Simulation summary

Ag2MgI4 (space group I-42m) by r²SCAN => volume 38 Å³ per atom
LaRh5Si2 (space group Immm) by PBEsol => volume 16 Å³ per atom
chalcopyrite silver aluminum selenide by r²SCAN => volume 25 Å³ per atom [experiment: volume = 23.83 Å³/atom (diffraction)]
potassium hexabromotitanate (space group Fm-3m) by r²SCAN+rVV10 => volume 30 Å³ per atom